Calculated properties

potassium fluoride (Fm-3m) / HSE / calculated band-gap energy 8.1 eV [observed: band gap = 10.8 eV]
SrFe2As2 (I4/mmm) / PBE0 / calculated band-gap energy 1.0 eV
zero-dimensional perovskite tetracesium lead hexabromide, r2SCAN+rVV10 optimized structure / CAM-B3LYP / calculated band-gap energy 7.4 eV [observed: optical gap = 3.94 eV (single crystal, 295 K, optical absorption)]
monoclinic indium niobate / BEEF-vdW / calculated band-gap energy 3.1 eV